Computed values

## SnSTe (C2/m, no. 12), -0.8% (100) biaxial strain
DFT-HSE06 results
theoretical band gap: 0.00 eV

## LaPt2Al2 (P4/mmm, no. 123)
PBEsol+SOC results
theoretical band gap: 0.00 eV

## Y2VPO8 (I-4m2, no. 119)
DFT-HSE06 results
theoretical band gap: 4.62 eV

## NaLi2TaO4 (C2/m, no. 12)
DFT-HSE06 results
theoretical band gap: 4.75 eV

## In4BiSb3 (P-43m, no. 215), uniaxially strained by +1.6% along [001]
vdW-DF2 results
theoretical band gap: 0.00 eV

## Na2CuRhCl6 (R3)
optB88-vdW results
theoretical band gap: 1.37 eV

## Zn2F3I (Cm, no. 8)
DD-RSH-CAM results
theoretical band gap: 6.51 eV

## CaAgSb (P6_3mc, no. 186)
DFT-HSE06 results
theoretical band gap: 0.59 eV

## Ba2LaBiO6 (R-3, no. 148)
DFT-HSE06 results
theoretical band gap: 3.82 eV
lab value: Ba2LaBiO6 (phase not stated): optical gap = 1.77 eV (powder, diffuse reflectance)

## Ga5N2As2Sb (R3m)
HSE12s results
theoretical band gap: 0.00 eV

## LaLuO3 (P3m1, no. 156), pressurized to 6 GPa
HSE06@PBE results
theoretical band gap: 6.08 eV
lab value: LaLuO3 (Pnma): optical gap = 5.6 eV (at an unstated temperature, on a single crystal)

## MgLaScIn (Imm2)
SG4 results
theoretical band gap: 0.00 eV

## δ′-NbN (P63/mmc), +0.75% uniaxial strain along [1-100]
HISS results
theoretical band gap: 0.00 eV
lab value: unstrained NbN (Fm-3m): band gap = 0 eV (a metal, no gap)

## TiSi3C4 (P3m1), +2.4% uniaxial strain along [1-100], other dimensions held
DFT-HSE06 results
theoretical band gap: 1.66 eV

## ferroelectric LiNbO3 (R3c), -1% biaxial strain in the (0001) plane
PBEsol+DMFT results
theoretical band gap: 4.62 eV
lab value: unstrained LiNbO3 (R3c): optical gap = 3.72 eV (single crystal, nominally pure, congruent composition (Li-deficient), optical transmission edge)

## InScSeTe2 (R-3m, no. 166)
optPBE-vdW results
remark: doubtful: the gap is so narrow that the bands may be crossed or inverted
theoretical band gap: 0.10 eV

## Ti5Ir (P4/mmm, no. 123)
rSCAN results
theoretical band gap: 0.00 eV

## Zr2Cd (P6_3/mmc, no. 194), lattice parameters set to Zr2In values
DFT-HSE06 results
theoretical band gap: 0.00 eV

## ordered Zr0.5Ti0.5Te2 (P2/m, no. 10), -1.2% (100) biaxial strain
HSE06+D3(BJ) results
theoretical band gap: 0.00 eV

## D03 Fe3Ge, uniaxially strained by -2.4% along [111]
DFT-r2SCAN results
theoretical band gap: 0.00 eV

## PtCo2Cu3 (P-6m2, no. 187)
AM05 results
theoretical band gap: 0.00 eV

## VS2 (R-3m, no. 166), -1.6% (0001) biaxial strain
TM results
theoretical band gap: 0.00 eV

## TlHF2 (R-3m, no. 166), uniaxially strained by -1% along [0001]
GLLB-SC results
theoretical band gap: 7.17 eV

## MoN2 (P-6m2, no. 187)
B1WC results
theoretical band gap: 1.66 eV